[r²SCAN+rVV10] WAsO₄ (space group P1): computed minimum direct band gap = 0.63 eV
[HSE] AlPO₄ (space group Fddd): computed minimum direct band gap = 7.41 eV
[HSE] CrVSiO₅ (space group C2/c): computed minimum direct band gap = 3.42 eV, volumetric mass density = 4.00 g/cm³, decomposition energy (negative if stable) = -1 meV per atom
[r²SCAN] Sr2Mg3S5 (space group Pmn21): computed minimum direct band gap = 2.57 eV
[HSE] Fr₄SnTe₄ (space group P4̄2₁c): computed minimum direct band gap = 2.32 eV
[HSE06+D3] GeSb₂Se₅ (space group P1̄): computed minimum direct band gap = 1.67 eV, volumetric mass density = 5.74 g/cm³
[r²SCAN] YRhTiO₅ (space group C2/c): computed minimum direct band gap = 0.60 eV
[HSE06+D3] MgGeO₂(OH)₂ (space group Pm): computed minimum direct band gap = 5.68 eV, volumetric mass density = 4.41 g/cm³, decomposition energy (negative if stable) = 34 meV per atom
[HSE] PbSnPo₂ (space group R3̄m): computed minimum direct band gap = 0.18 eV
[HSE] Ca₂Si (space group P4/nmm): computed minimum direct band gap = 0.99 eV; vs expt.: Ca2Si (Pnma): band gap = 0.9 eV (298 K, from conductivity slope or optical absorption edge, not stated which)
[r²SCAN+rVV10] Zn4SnO5 (space group Pca21): computed minimum direct band gap = 0.84 eV
[r²SCAN] ZnGa₂GeN₄ (space group Cmc2₁): computed minimum direct band gap = 2.02 eV; vs expt.: ZnGa2GeN4 (alloy, P63mc): band gap = 3.02 eV
[r²SCAN] Sr3N2 (space group Ia-3): computed minimum direct band gap = 0.71 eV
[r²SCAN+rVV10] GaSiAsO₅ (space group P1): computed minimum direct band gap = 4.49 eV
[HSE] ZrNbO₄ (space group C2/m): computed minimum direct band gap = 1.70 eV, computed Eg (with SOC) = 1.40 eV
[r²SCAN] BaMo₂O₇ (space group P2₁/c): computed minimum direct band gap = 3.28 eV